Simulation summary

At the DSH level, a cobalt substitutional on molybdenum in scheelite-type barium molybdate (I4$_1$/a) (1 of 4 replaced) (remark: doubtful: the run may have ended in a false, metastable or unconverged electronic or spin state) shows a calculated maximum bandgap in the neighbourhood of the Fermi energy of 4.053 eV, a calculated gap between the highest occupied and lowest unoccupied levels of 4.053 eV and a maximum local spin moment of 3.331 μ_B. Experiment gives undoped BaMoO4 (scheelite, I41/a) an optical gap of 4.5 eV (powder, ball-milled 5 h at 500 rpm, crystallite size 24 nm, UV-Vis absorption). According to hybrid DFT (HSE06), a neutral O vacancy (next to 5 Li and 1 Ta) in Li3TaO4 (I-43m) (32-atom cell) has a calculated maximum bandgap in the neighbourhood of the Fermi energy of 3.775 eV and a calculated gap between the highest occupied and lowest unoccupied levels of 1.930 eV. In the lab, undoped Li3TaO4 (alloy, Fm-3m) shows a band gap of 4.65 eV. At the DD-r²SCANH level, Bi substituting for Si in CaSiN2 (I-42d) (1 in 16) (remark: doubtful) shows a calculated maximum bandgap in the neighbourhood of the Fermi energy of 2.029 eV. Experiment gives undoped CaSiN2 (orthorhombic, Pbca) an optical gap of 4.16 eV (powder, diffuse reflection spectrum). According to hybrid DFT (HSE06), neutral lithium at an interstitial site in CdSe (cadmium selenide) (R3m) (24-atom supercell) has a calculated maximum bandgap in the neighbourhood of the Fermi energy of 1.392 eV and a calculated gap between the highest occupied and lowest unoccupied levels of 0.000 eV. Experimentally, undoped CdSe (phase not stated) has a band gap of 1.7 eV (bulk macrocrystals). At the hybrid DFT (HSE06) level, a neutral As vacancy (4-fold site) in RbBe4As3 (P4/mmm) (32-atom cell) shows a calculated maximum bandgap in the neighbourhood of the Fermi energy of 1.153 eV, a calculated gap between the highest occupied and lowest unoccupied levels of 0.000 eV, a total magnetization of the cell of 0.999 μ_B and a maximum local spin moment of 0.067 μ_B. At the hybrid DFT (HSE06) level, a neutral Te vacancy (site 5 of 6) in Cd3Zn5Te8 (Pmm2) (32-atom cell) shows a calculated maximum bandgap in the neighbourhood of the Fermi energy of 1.812 eV and a calculated gap between the highest occupied and lowest unoccupied levels of 1.812 eV. According to SOGGA, Bi substituting for Se (site 2 of 3) in a sheet of PdSe6I2 (1 in 24) (remark: doubtful: a missing or small moment may come from starting with too little spin, or none) has a calculated maximum bandgap in the neighbourhood of the Fermi energy of 0.595 eV and a calculated gap between the highest occupied and lowest unoccupied levels of 0.000 eV. At the SCAN+rVV10 level, α-lithium oxide shows a calculated maximum bandgap in the neighbourhood of the Fermi energy of 5.620 eV and a calculated gap between the highest occupied and lowest unoccupied levels of 5.620 eV. Experiment gives Li2O (Fm-3m) an optical gap of 6.6 eV (optical absorption).